Computed values

orthorhombic Cr2PI (space group Pmn21) by SevenNet-l3i5 (machine-learned potential) (remark: doubtful) -> lowest optical phonon at the zone centre (negative if imaginary) 87.22 cm⁻¹
ThPd2Ge2 (space group I4/mmm) by r2SCAN -> elastic constant C33 200.3 GPa, elastic constant C44 60.67 GPa, Poisson's ratio (Hill average) 0.343, longitudinal speed of sound in a polycrystal 4.443 km/s, transverse speed of sound in a polycrystal 2.173 km/s, elastic Debye temperature 272.7 K
cubic double perovskite Ba2ScTaO6 by PBEsol -> lowest optical phonon at the zone centre (negative if imaginary) 85.90 cm⁻¹, mean electronic relative permittivity 5.030, long-wavelength refractive index (mean over directions) 2.243, birefringence (extraordinary less ordinary index) 0.000
orthorhombic SnSiO4 (space group Cmmm), biaxial ε_∥ = -0.5%, (010) plane by PBEsol -> lowest optical phonon at the zone centre (negative if imaginary) 125.5 cm⁻¹
rhombohedral Pr2Cr3Co14 (space group R-3m) by PBE -> lattice constant a 8.399 Å, lattice constant c 12.11 Å
klockmannite CuSe (space group P63/mmc), -2.4% biaxial strain in the (0001) plane by LDA -> lattice constant a 3.823 Å, lattice constant c 17.21 Å, density 6.519 g/cm³, mean distance to the nearest neighbour 2.281 Å, shortest distance from Se to its first shell of neighbours 2.207 Å, longest distance from Se to its first shell of neighbours 2.403 Å; vs observed: unstrained CuSe (klockmannite, P63/mmc): density = 6.122 g/cm³ (298 K, X-ray density); unstrained CuSe (klockmannite, approximately B18 type, P63/mmc): a = 3.94, c = 17.25 Å (subcell; superstructure a'=12a)
cubic Cs2AgInCl6 (space group Fm-3m), fixed Cs2AgInBr6 cell by PET-OMAD-S (machine-learned potential) -> lowest optical phonon at the zone centre (negative if imaginary) 26.29 cm⁻¹
rhombohedral AgTaO3 (space group R-3c) by PBEsol -> density 9.344 g/cm³, mean distance to the nearest neighbour 2.066 Å, lattice constant a 5.478 Å, lattice constant c 13.82 Å, mean distance from the Ag site to its 6 nearest neighbours 2.590 Å; vs observed: AgTaO3 (perovskite type): density = 9.244 g/cm³ (X-ray cell volume)
cubic HfW (space group Pm-3m) by MACE-MPA-0 (machine-learned potential) -> energy relative to the P4/mmm structure -167.4 meV/atom
hexagonal Pt2Si (space group P63/mmc), under an applied pressure of 12 GPa by PBEsol -> density of states within about 0.2 eV of the Fermi level 0.422 states/eV per atom
tetragonal PdS, under an applied pressure of 12 GPa by PBEsol -> volume 15.7 Å³ per atom; vs observed: PdS (P42/m) at ambient pressure: volume = 17.07 Å³/atom (diffraction)
cubic HfO2 (space group Fm-3m) by PBE -> transverse speed of sound in a polycrystal 3.249 km/s, elastic Debye temperature 487.9 K; vs observed: HfO2 (P21/c): Debye temperature = 484 K (polycrystal, from elastic constants, from sonic-resonance elastic moduli)
tetragonal SiGe2N4 (space group I-42d), biaxial ε_∥ = -1%, (001) plane by HSE06@PBE -> computed band gap 4.27 eV
NiTi2 (space group Fm-3m) by PET-OMat-S (machine-learned potential) -> shear modulus (Hill average) 10.49 GPa, Young's modulus (Hill average) 30.56 GPa, elastic constant C11 153.2 GPa, elastic constant C12 96.86 GPa, elastic constant C44 4.62 GPa, Poisson's ratio (Hill average) 0.456
marcasite-type CuSe2, biaxial ε_∥ = -1.6%, (001) plane by PET-MAD-S 1.6 (machine-learned potential) -> volume 19.3 Å³ per atom; vs observed: unstrained CuSe2 (Pnnm): volume = 19.43 Å³/atom (diffraction)
1T-HfSe2 (space group P-3m1) by HSE06 -> computed band gap 0.93 eV; vs observed: band gap = 1.13 eV
rhombohedral InGaPAs (space group R3m), biaxial ε_∥ = +2.4%, (0001) plane by PBEsol -> volume 24.9 Å³ per atom
trigonal ScAlN2 (space group P3m1) by PBE -> static dielectric constant 11.6
orthorhombic Mg3PAs (space group Pmm2) by LDA (remark: doubtful) -> hole mass (harmonic mean over directions) 0.319 m_e
ZrSSe, nanosheet by PBEsol (remark: without LO-TO splitting) -> highest zone-center phonon 320 cm⁻¹
LaMn4Al8 (space group I4/mmm), -2.25% biaxial strain in the (001) plane, other dimensions held by PBEsol -> density of states within about 0.4 eV of the Fermi level 0.735 states/eV per atom, spin polarisation near the Fermi level -11.44 %, largest spin moment on one atom 1.996 μB, energy relative to the unstrained cell 14.90 meV/atom, mean in-plane stress, positive in tension -6.970 GPa
tetragonal In2SbBi (space group P4mm) by PBE -> density of states within about 0.2 eV of the Fermi level 0.255 states/eV per atom, mean Fermi velocity 6.648 10⁵ m/s
cubic Sr2InVO6 (space group Fm-3m) by PBE (remark: doubtful) -> hole mass (harmonic mean over directions) 1.209 m_e
trigonal PbZnSSe (space group P3m1), uniaxial strain ∥ [1-100]: +0.75% by PBE+D3(BJ) -> volume 25.3 Å³ per atom